DFT results

| Formula | Space group | System | Method | Remark | Result | observed |
|---|---|---|---|---|---|---|
| tetragonal ordered BTa₀.₅Nb₀.₅O₄ | I4̄m2 | neutral point defect Ta_Nb, 48-atom cell, chemical potentials of the pure elements | PBE | - | defect formation enthalpy ΔH_f -0.6 eV | - |
| (112̄0) trigonal ordered In₀.₅Ga₀.₅Sb surface | P3m1 | d_slab = 9.1 Å | HSEsol | - | theoretical band gap E_g 1.4 eV | bulk In0.5Ga0.5Sb (alloy, F-43m): band gap 0.43 eV |
| (010) monoclinic ordered Ga₀.₈Al₀.₂As surface | Cm | d_slab = 6.0 Å | LDA | - | ionization energy 5.3 eV | - |
| ordered Sn₀.₂₅Ge₀.₇₅S₀.₃₇₅Se₀.₆₂₅ | - | 2D sheet | HSE06 | - | ionization energy 5.0 eV | - |
| RuTe₂ | - | slab cut parallel to the (010) plane, around 13 angstroms thick, outermost tellurium swapped out for sulfur | PBEsol | - | electron affinity χ 4.8 eV | - |
| (100) tetragonal BiO₂TeY surface | I4mm | d_slab = 3.9 Å | LDA | - | surface energy σ 0.8 J/m² | - |
| β-BrNZr | - | 2D sheet, 1 ML | PBE+D3(BJ) | - | mean NN distance 2.392 Å; distance between the outermost atomic planes 6.572 Å; length of lattice vector a 3.635 Å | - |
| InGaAl2O6 | R3 | Si substituting for Ga, 1 in 4 | PBE | - | substitution energy E_sub -0.1 eV | - |
| (112̄0) rhombohedral NiPd surface | R3̄m | d_slab = 7.9 Å | LDA | - | mean NN distance 2.463 Å; slab thickness between the outermost nuclei 6.649 Å; minimum nearest-neighbour distance 2.378 Å | - |
| tetragonal ordered Ba₀.₂₅Sr₀.₇₅SnO₃ | P4̄2m | - | PW91 | doubtful: it includes the strain energy of another functional's geometry | ΔE_f -2.3 eV atom⁻¹ | - |
| trigonal C₂NbSi | P3m1 | neutral point defect V_C (site 4 of 6), 48-atom cell, chemical potentials of the pure elements | PET-MAD-S 1.6 (machine-learned potential) | - | defect formation enthalpy ΔH_f 0.7 eV | - |
| trigonal ordered Ga₀.₂₅Al₀.₇₅N | P3m1 | neutral point defect Alᵢ, 32-atom cell, chemical potentials of the pure elements | optB88-vdW | doubtful: it includes the strain energy of another functional's geometry | defect formation enthalpy ΔH_f 8.2 eV | - |
| (001) CrB-type ScSi surface | - | d_slab = 7.3 Å | PBEsol | - | density of states within about 0.2 eV of the Fermi energy 0.652 states/eV per atom | - |
| (112̄0) NiAs-type CrTe surface | - | d_slab = 8.1 Å | HSE03 | - | theoretical band gap E_g 0.0 eV | bulk CrTe (B8_1 (NiAs type), P63/mmc): band gap 0 eV (metallic, no gap) |
| monoclinic ordered Ba₀.₅Sr₀.₅Rh₂Ge₂ | C2/m | neutral point defect V_Ge (site 2 of 2), 30-atom simulation cell | PBEsol | - | average displacement of first-nearest-neighbor atoms away from the defect site 0.020 Å; max. displacement of host atoms 0.158 Å | - |
| (112̄0) trigonal GeMgN₂ surface | P3m1 | d_slab = 6.4 Å | r2SCAN | - | ionization energy 5.2 eV | - |
| Al8As7Sb | C2 | - | PBEsol | - | theoretical width of the largest electronic gap close to E_F 1.195 eV; theoretical occupied-unoccupied gap 1.195 eV | - |
| (110) tetragonal CoMn₂Ni surface | P4/mmm | d_slab = 8.1 Å | MEAM (force field) | - | surface energy σ 1.1 J/m² | - |
| trigonal Cd₂Mg₃S₃Se₃Zn | P31m | - | rSCAN | doubtful: it includes the strain energy of another functional's geometry | ΔH_mix relative to MgCdSSe (P3m1) and MgZnSSe (P3m1) -4.462 meV atom⁻¹ | - |
| Zr4TaNbW2C8 | P-1 | - | PBEsol | - | calculated density 9.930 g cm⁻³; mean NN distance 2.228 Å; length of lattice vector a 5.554 Å; cell length b 6.372 Å; unit cell dimension c 6.374 Å; mean interatomic distance between niobium and its 6 nearest neighbouring atoms 2.229 Å | - |
| (112̄0) hexagonal CuNi surface | P6̄m2 | d_slab = 8.6 Å | r2SCAN | - | net spin moment 0.3 μB/atom | - |
| tetragonal CTe₂Ti₂ | I4/mmm | 2D sheet, 1 ML | r2SCAN+rVV10 | - | E_vac − E_F 4.6 eV | - |
| hexagonal C₂MoSi | P6₃mc | point defect Nb_Mo, x_Nb = 25% | rSCAN | - | density of states within about 0.4 eV of the Fermi energy 0.398 states/eV per atom | - |
| tetragonal NbO₈Rb₃ | I4̄2m | - | PBE | - | theoretical width of the largest electronic gap close to E_F 2.823 eV; theoretical occupied-unoccupied gap 2.823 eV | - |
| (112̄0) trigonal ordered ZnS₀.₅Se₀.₅ surface | P3m1 | d_slab = 3.9 Å | RPBE | - | electron affinity χ 3.1 eV | - |
| AgInTe2 | R3m | - | PBEsol | - | cell volume per atom 33 Å3/atom | AgInTe2 (I-42d): volume 33.02 Å³/atom (diffraction) |
| TiNbCN | R3m | (11-20) surface, 7.7 Å film | r2SCAN | - | theoretical band gap E_g 0.0 eV | - |
| SnGeO4 | Cmmm | (010) surface, 16.4 Å film | PBEsol | - | surface energy σ 1.2 J/m² | - |
| monoclinic ordered Hf₀.₅Zr₀.₅SeTe | P2/m | 2D sheet, 1 ML | PBE+D3(BJ) | - | mean NN distance 2.748 Å; distance between the outermost atomic planes 3.770 Å; length of lattice vector a 3.760 Å; cell length b 6.627 Å | - |
| (001) cubic ordered InP₀.₅As₀.₅ surface | P2₁3 | d_slab = 11.1 Å | r2SCAN | - | ionization energy 5.2 eV | - |
| tetragonal CGe₅ | I4̄m2 | point defect In_C, 1 out of 5 | PBEsol | - | density of states within about 0.4 eV of the Fermi energy 0.142 states/eV per atom | - |
| trigonal ordered Ge₁.₅Si₁.₅N₄ | P31c | neutral point defect V_N (next to 3 Si), 28-atom simulation cell | PBE | - | theoretical width of the largest electronic gap close to E_F 2.230 eV; theoretical occupied-unoccupied gap 0.000 eV | - |